DFT results

Formula; Space group; System; Method; Remark; Result; experiment
Hg2Na; P6/mmm, No. 191; -; GGA-PBEsol; without LO-TO splitting; top optical phonon 127 cm-1; -
Ga2Y; P6/mmm, No. 191; -; r2SCAN meta-GGA; -; "density of states within about 0.2 eV of the Fermi level 0.360 states/eV per atom; mean Fermi velocity 6.896 10⁵ m/s"; -
zinc-blende CdSe; F-43m; at 3 GPa; Stillinger-Weber (force field); -; volume 26.3 Å³/atom; CdSe (P63mc) at ambient pressure: volume 28.05 Å³/atom (diffraction)
wurtzite silicon carbide; -; -2.4% [0001] uniaxial strain; WC; -; computed band gap 2.19 eV; unstrained SiC (2H, P63mc): band gap 3.3 eV
Ru3NbTa2; P4/mmm, No. 123; -; r2SCAN meta-GGA; -; resistivity times mean free path, ρλ (along c) 11.23 10⁻¹⁶ Ω m²; -
B20 TcSi; -; -; GGA-PBEsol; -; "density 7.916 g/cm³; mean distance to the nearest neighbour 2.380 Å; lattice constant a 4.728 Å; mean distance from the Tc site to its 13 nearest neighbours 2.705 Å"; density 7.848 g/cm³ (X-ray), a = 4.755 Å
Pt2Si (diplatinum silicide); I4/mmm, No. 139; -; GGA-PBEsol; -; bulk modulus 231 GPa; -
calcite calcium carbonate; R-3c, No. 167; under biaxial strain of +1.6% in the (0001) plane, other dimensions fixed; GGA-PBEsol; -; computed band gap 4.97 eV; -
Al5RhMoW; P4/mmm, No. 123; -; GGA-PBEsol; -; volume 14.7 Å³/atom; -
MgZnO2; R-3m; +1.6% uniaxial strain along [1-100]; HSE06@PBE; -; computed band gap 4.38 eV; Mg0.5Zn0.5O (alloy): band gap 4.5 eV (film)
ordered Cd0.75Hg0.25S; Cm, No. 8; -; Stillinger-Weber (force field); -; energy of mixing from CdS and HgS in the P63mc structure 0.058 meV/atom; -
TiWRuAl; F-43m; -; r2SCAN meta-GGA; without LO-TO splitting; top optical phonon 327 cm-1; -